Simulation summary

formula & space group & case & method & remark & result & observed \\
\hline
triclinic C$_{4}$H$_{5}$N$_{3}$O$_{5}$ & P$\bar{1}$ & at p = 2 GPa & DFT-LDA & doubtful & conduction-band effective mass 5.04 m_0 & - \\
tetragonal CuIr$_{4}$Sr$_{2}$Sb$_{3}$ & P$\bar{4}$m2 & - & HSE06 hybrid DFT & - & density of states N(E) averaged over approximately E$_{F}$ ± 0.2 eV 0.348 states/eV per atom & - \\
rhombohedral Ni$_{9}$Y$_{2}$Mg & R3m & (10$\bar{1}$0) in-plane biaxial strain of +0.75% & HSE06 hybrid DFT & - & density of states N(E) averaged over approximately E$_{F}$ ± 0.4 eV 0.372 states/eV per atom; spin polarisation near the Fermi level -23.16 %; largest on-site spin moment 0.813 Bohr magnetons & - \\
cubic AlCuCoTi & F$\bar{4}$3m & - & HSE06 hybrid DFT & - & elastic tensor component C$_{44}$ 100.4 GPa; ν (Hill average) 0.338; polycrystalline longitudinal sound velocity 6.297 km s⁻¹; polycrystalline transverse sound velocity 3.119 km s⁻¹; Debye temperature from elastic constants 447.0 K & - \\
cubic SnCuAu$_{2}$ & Fm$\bar{3}$m & - & SevenNet-0 (machine-learned potential) & without LO-TO splitting & maximum zone-center phonon frequency (no LO-TO splitting) 102 cm⁻¹ & - \\
orthorhombic SnCu$_{2}$O$_{2}$Te & Imm2 & - & r2SCAN meta-GGA & - & density 6.531 g cm⁻³; mean nearest-neighbour distance 2.105 Å; length of lattice vector a 3.808 Å; lattice parameter b 10.91 Å; c lattice constant 4.963 Å; average O-site bond length (4 nearest neighbors) 2.084 Å & - \\
monoclinic TiSnSSe$_{3}$ & Pm & - & rVV10 & - & formation energy from the elements -0.71 eV atom⁻¹ & - \\
monoclinic C$_{16}$H$_{10}$ZnN$_{4}$S$_{4}$ & C2 & (010) in-plane biaxial strain of +2% & rVV10 & - & cell volume per atom 12.1 Å^3/atom & - \\
monoclinic AuLiH$_{2}$S$_{2}$ & Pm & - & DFT (PBEsol) & - & conduction-band effective mass 0.24 m_0 & - \\
triclinic C$_{18}$H$_{24}$N$_{2}$O$_{4}$ & P$\bar{1}$ & at p = 1 GPa & rVV10 & doubtful: the cell isn't fully relaxed & orientationally averaged effective hole mass (harmonic average) 1.453 m_0 & - \\
orthorhombic La$_{2}$MgCaO$_{5}$ & Immm & - & TASK & doubtful & conduction-band effective mass 1.30 m_0 & - \\
tetragonal Au$_{3}$PdZr$_{2}$ & P4mm & - & vdW-DF & doubtful: it includes the strain energy of another functional's geometry & formation energy from the elements -0.63 eV atom⁻¹ & - \\
Rb2PbBr2I2 & I4/mmm & - & vdW-DF3-opt2 & - & conduction-band effective mass 0.24 m_0 & - \\
monoclinic GaAlSc$_{6}$N$_{8}$ & C2 & - & DFT (PBEsol) & - & orientationally averaged effective hole mass (harmonic average) 0.450 m_0 & - \\
monoclinic TiZrGeSi$_{3}$ & C2 & [001] axis strained uniaxially by +1.2% & r2SCAN meta-GGA & - & density of states N(E) averaged over approximately E$_{F}$ ± 0.2 eV 0.341 states/eV per atom; E$_{strained}$ − E$_{unstrained}$ 1.946 meV atom⁻¹; uniaxial stress σ (positive in tension) 3.316 GPa & - \\
PbHg2Se2Te & P3m1 & - & DFT (PBEsol) & - & density of states N(E) averaged over approximately E$_{F}$ ± 0.2 eV 0.256 states/eV per atom & - \\
orthorhombic Ga$_{2}$NP & Pmn2$_{1}$ & - & DFT (PBEsol) & - & Debye temperature from elastic constants 479.0 K & - \\
orthorhombic Cr$_{2}$Nb$_{2}$CN$_{2}$ & Imm2 & - & r2SCAN+rVV10 & - & computed electronic band gap 0.00 eV & - \\
orthorhombic Sn$_{4}$CSi$_{3}$ & Amm2 & (001) in-plane biaxial strain of -1% & OFR2 & - & density of states N(E) averaged over approximately E$_{F}$ ± 0.2 eV 0.089 states/eV per atom & - \\
Zr5Ni2Au & P-4m2 & - & SevenNet-0 (machine-learned potential) & - & shear modulus (VRH average) 22.81 GPa; Young's modulus (Voigt–Reuss–Hill average) 64.03 GPa; elastic tensor component C$_{11}$ 148.0 GPa; elastic tensor component C$_{12}$ 78.35 GPa; elastic tensor component C$_{13}$ 88.16 GPa; elastic tensor component C$_{33}$ 212.6 GPa & - \\
tetragonal K$_{2}$O (dipotassium monoxide) & P4$_{2}$/mnm & - & DFT-LDA & - & cell volume per atom 23.4 Å^3/atom & K2O (Fm-3m): volume = 22.22 Å³/atom (diffraction) \\
orthorhombic Al$_{6}$Ir$_{2}$CaSr & Amm2 & - & DFT-LDA & - & density of states N(E) averaged over approximately E$_{F}$ ± 0.2 eV 0.523 states/eV per atom & - \\
tetragonal Ir$_{5}$CrV$_{4}$ & P4/mmm & - & MACE-MPA-0 (machine-learned potential) & - & elastic tensor component C$_{44}$ 122.0 GPa; ν (Hill average) 0.301; polycrystalline longitudinal sound velocity 5.428 km s⁻¹; polycrystalline transverse sound velocity 2.894 km s⁻¹; Debye temperature from elastic constants 402.3 K & - \\
Co4Ta2Si3Ge & Amm2 & - & DFT-LDA & doubtful: it includes the strain energy of another functional's geometry & formation energy from the elements -0.49 eV atom⁻¹ & - \\